First-principles data

YSe [P63mc]; DFT-LDA; volume 29.6 Å³/atom; vs observed: YSe (Fm-3m): volume 23.19 Å³/atom (diffraction)
Cd₃Mg₃S₄Se₂ [C2/m, no. 12]; DFT (PBEsol); computed bandgap energy 0.82 eV
AlCaPt₂ [P4/mmm, no. 123]; WC (remark: doubtful: it includes the strain energy of another functional's geometry); E_f -0.91 eV atom⁻¹
Bi₂Ge₂O₇ [C2/m, no. 12]; LAK; computed minimum direct band gap 2.548 eV
Be₂Cd₃S₄Te [R3m, no. 160]; PET-OMat-S (machine-learned potential) (remark: without LO-TO splitting); highest-frequency Γ mode without LO–TO splitting 587 cm⁻¹
anti-ThCr2Si2-type BiGd₂O₂; PBEsol+U+SOC; total magnetic moment per atom 2.79 μ_B/atom
GeMg₆O₈ [Fm3̄m, no. 225]; MACE-MPA-0 (machine-learned potential); polycrystalline P-wave velocity 8.284 km s⁻¹; polycrystalline shear wave velocity 5.020 km s⁻¹; elastic Debye temperature θ_D 761.7 K
Cd₅Mg₂STe₆ [Cm, no. 8], uniaxially strained by -2% along [010]; r2SCAN meta-GGA; electron effective mass m* 0.14 mₑ
AgAuCoSn₂ [P3m1, no. 156], without spin polarization; DFT (PBEsol); lattice constant a 4.354 Å; c lattice constant 5.663 Å; mass per unit volume 10.74 g/cm^3; average nearest-neighbour interatomic distance 2.667 Å
zinc monoselenide, [110]–[001] shear strain: +2.4%; DD-r²SCANH; computed minimum direct band gap 2.523 eV; vs observed: unstrained ZnSe (zincblende, F-43m): band gap 2.67 eV
Ag₅Pt₃ [R3̄m, no. 166]; DFT (PBEsol); E_f -0.02 eV atom⁻¹
Ga4Al4Se7S [P3m1], at 4.5 GPa; B3PW91; computed minimum direct band gap 2.490 eV
aluminium, under an applied pressure of 5 GPa; DFT-LDA; computed bandgap energy 0.00 eV; vs observed: Al (Fm-3m) at ambient pressure: band gap 0 eV (a metal, no gap)
AgZnZr [P6̄2m, no. 189]; r2SCAN meta-GGA; lattice constant a 6.674 Å; c lattice constant 4.259 Å; mass per unit volume 8.021 g/cm^3; average nearest-neighbour interatomic distance 2.690 Å; shortest Ag–X distance (X in the first shell) 2.611 Å; distance from silver to the furthest atom in its first coordination sphere 2.915 Å
RhRuZr₄ [P4/mmm, no. 123]; HSE06 hybrid DFT (remark: doubtful: it includes the strain energy of another functional's geometry); E_f -0.61 eV atom⁻¹
NiHf [Pm-3m], on the lattice of NiTi; DFT-LDA; total magnetic moment per atom 0.00 μ_B/atom
β-O [R-3m]; BEEF-vdW; volume 18.5 Å³/atom
CdHg3STe3 [Amm2]; HSE06 hybrid DFT; E_f -0.30 eV atom⁻¹
AlSr₆Zn [Cmmm, no. 65]; r2SCAN meta-GGA (remark: doubtful); ΔE vs. I4/mmm order -1.727 meV/atom
BiCoTi₃ [P2₁/m, no. 11]; r2SCAN meta-GGA; E_f -0.21 eV atom⁻¹
NiPt [Amm2, no. 38], uniaxially strained by +0.5% along [001]; MS2; computed bandgap energy 0.00 eV; vs observed: unstrained Pt0.5Ni0.5 (alloy, disordered fcc, Fm-3m): band gap 0 eV (a metal, no gap)
NbRu₃ [I4/mmm, no. 139], uniaxially strained by -1.2% along [001]; SevenNet-l3i5 (machine-learned potential); volume 15.0 Å³/atom
Mo₆Ti [Fmmm, no. 69]; DFT (PBEsol); lowest zone-center optical phonon frequency (negative if imaginary) 63.05 cm⁻¹
F₆InSb [C2/m, no. 12]; HSE06 hybrid DFT (remark: doubtful: the cell may not be fully relaxed); shortest In–X distance (X in the first shell) 2.089 Å; distance from indium to the furthest atom in its first coordination sphere 2.090 Å